| formula | space group | case | functional | remark | result | lab value |
|---|---|---|---|---|---|---|
| Rb₂VF₅ | Cmcm, orthorhombic | - | PBE+U | - | lattice parameter a 6.291 Å; unit-cell parameter b 14.65 Å; cell parameter along the c axis 6.716 Å | - |
| WMo₃S₃Te₅ | Pm, monoclinic | -1.6% biaxial strain in the (001) plane | rev-vdW-DF2 | - | cell volume per atom 22.4 A^3/atom | - |
| Al3P2As | I-4m2 | - | GGA-PBEsol | without LO-TO splitting | ω_max(Γ) 436 cm-1 | - |
| yttrium tantalate (YTaO₄) | I4̄m2, tetragonal | +2.4% biaxial strain in the (001) plane, other dimensions held | HSE06@PBE | - | theoretical min. direct gap 4.725 eV | unstrained YTaO4 (C2/c): band gap 5.0 eV (transmittance) |
| AuHg₃ | Pm3̄m, cubic | - | GGA-PBE | - | cell volume per atom 22.6 A^3/atom | - |
| LuYSc₂O₆ | P4/mmm, tetragonal | - | HSE | - | theoretical min. direct gap 4.014 eV | - |
| ZrMnGa₂ | Cmmm, orthorhombic | - | PET-OMat-S (machine-learned potential) | without LO-TO splitting | ω_max(Γ) 234 cm-1 | - |
| Sr2BiTaO6 | R-3 | +3% biaxial strain in the (0001) plane | GGA-PBEsol | - | lattice parameter a 6.173 Å; cell parameter along the c axis 13.87 Å; theoretical density 7.196 g/cm^3; mean NN distance 2.157 Å; smallest first-neighbour distance of tantalum 2.011 Å; first-shell Ta bond distance (max.) 2.011 Å | - |
| K₃CrF₆ | Fm3̄m, cubic | - | PBE+U | - | net magnetic moment μ 0.30 μB/atom | - |
| YSiGeNbO₈ | I4̄m2, tetragonal | - | optB88-vdW | - | hole eff. mass (directional harmonic avg.) 2.886 m_0 | - |
| Ga5AlP5As | Cm | at 0.5 GPa | GFN1-xTB (tight binding) | - | cell volume per atom 23.4 A^3/atom | - |
| SnSiC₂ | R3m, rhombohedral | - | GLLB-SC | - | theoretical energy band gap 1.89 eV | - |
| CeFeCoGe₂ | I4̄m2, tetragonal | - | PET-OMat-S (machine-learned potential) | - | elastic constant C44 76.68 GPa | - |
| TaMo₂ | P3̄m1, trigonal | - | MACE-MPA-0 (machine-learned potential) | without LO-TO splitting | ω_max(Γ) 219 cm-1 | - |
| tetragonal copper(I) sulfide | - | - | r²SCAN | - | theoretical min. direct gap 1.115 eV | Cu2S (monoclinic low chalcocite, P21/c): smallest direct gap 1.47 eV (nanostructure, film, UV-visible reflectance) |
| PbFe₂TiO₆ | R3, rhombohedral | - | GGA-PBEsol | - | lattice parameter a 5.269 Å; cell parameter along the c axis 14.05 Å; theoretical density 6.826 g/cm^3; mean NN distance 1.989 Å; smallest first-neighbour distance of iron 1.922 Å; first-shell Fe bond distance (max.) 2.125 Å | - |
| MoReS₄ | - | atomically thin sheet, +4% biaxial strain in its plane | PBE+SOC | - | WF 4.50 eV | - |
| LaIn₂N₃ | P3̄m1, trigonal | - | PBE0@PBE | - | theoretical min. direct gap 2.150 eV | - |
| Sn₃Ge₄Si₃ | Cm, monoclinic | - | LDA | - | ΔE_f 0.08 eV/atom | - |
| barium indium niobate (Ba₂InNbO₆) | P4/mmm, tetragonal | +3% biaxial strain in the (001) plane, other dimensions held | SevenNet-l3i5 (machine-learned potential) | without LO-TO splitting | ω_max(Γ) 716 cm-1 | - |
| ferric oxide (Fe₂O₃) | R3̄c, rhombohedral | - | MACE-MPA-0 (machine-learned potential) | - | cell volume per atom 10.9 A^3/atom | Fe2O3 (C2/c): volume 10.07 Å³/atom (293 K, diffraction) |
| LuSc₄N₅ | I4/m, tetragonal | - | GGA-PBEsol | doubtful | modulus of rigidity (Hill average) 163.1 GPa; modulus of elasticity (Hill average) 387.0 GPa; elastic constant C11 422.9 GPa; elastic constant C12 98.42 GPa; elastic constant C13 98.50 GPa; elastic constant C33 417.5 GPa | - |
| HfVO₄ | P4̄2₁m, tetragonal | - | GGA-PBE | - | cell volume per atom 11.3 A^3/atom | - |
| Ti₃MoCN₃ | Amm2, orthorhombic | -1% biaxial strain in the (001) plane | GGA-PBEsol | - | cell volume per atom 9.4 A^3/atom | - |
| Ca₂Mn₂SiGe₃ | Immm, orthorhombic | - | GGA-PBE | - | ΔE_f -0.28 eV/atom | - |
| corundum-type indium sulfide | - | +2.4% biaxial strain in the (0001) plane | GGA-PBE | - | softest optical mode frequency at q = 0 (negative if unstable) 59.41 cm-1 | - |
| cobalt chloride (CoCl₂) | C2/m, monoclinic | on the lattice of FeCl2 | rev-vdW-DF2 | - | net magnetic moment μ 0.00 μB/atom | - |
| Ga₅AlP₄As₂ | Cm, monoclinic | - | GGA-PBEsol | - | lattice parameter a 16.99 Å; unit-cell parameter b 3.899 Å; cell parameter along the c axis 7.802 Å; theoretical density 4.288 g/cm^3; mean NN distance 2.371 Å; ∠(a, c) of the conventional cell 103.3 degrees | - |
| Pb2ZrTiO6 | Pmm2 | - | optB86b-vdW | - | theoretical energy band gap 2.30 eV | - |
| InGaNAs | Pmm2, orthorhombic | - | GGA-PBE | - | ΔE_f 0.03 eV/atom | - |
| LiAgF₂ | I4̄2d, tetragonal | - | GGA-PBE | - | softest optical mode frequency at q = 0 (negative if unstable) 23.56 cm-1; average electronic part of the relative permittivity 2.795; static refractive index n(0) averaged over directions 1.672 | - |
| WMoS₄ | - | atomically thin sheet, +1% biaxial strain in its plane | Stillinger-Weber (force field) | - | softest optical mode frequency at q = 0 (negative if unstable) 140.8 cm-1 | - |